First-principles data

Compound; Space group; experimental value; Method; Remark; Result
Br₆Cu₂HgK₂; C2/m; -; r2SCAN+rVV10; -; "quadrupole coupling size (Cu) 50.3 MHz; highest NQR line (Cu) 25.2 MHz"
Ac₆O₁₂Te; R3̄; -; r²SCAN; -; computed least direct gap with spin-orbit coupling 3.20 eV
Fe₄Ge₂Lu; P4₂/mnm; -; r²SCAN; -; states at the Fermi level 0.50 per eV per atom
nickel ditelluride; Pa3̄; NiTe2 (P-3m1): bulk modulus = 53.3 GPa (synchrotron powder XRD at room temperature); r²SCAN; -; bulk modulus 50 GPa
Mg₆PdZn; I4/mmm; -; r²SCAN; -; "mean Bader charge (Mg) 0.82 e; mean Bader charge (Pd) -3.15 e; mean Bader charge (Zn) -1.80 e"
C₂La₂S; C2/c; -; r²SCAN; -; bulk modulus 81 GPa
Ba2Au3InSn4; P-4m2; -; r²SCAN; -; "mean Bader charge (Ba) 1.31 e; mean Bader charge (Au) -1.03 e; mean Bader charge (In) 0.09 e; mean Bader charge (Sn) 0.10 e"
LiO₂Pr; P2₁/c; -; GW (G0W0@r2SCAN); 4f levels left out; computed band gap 5.72 eV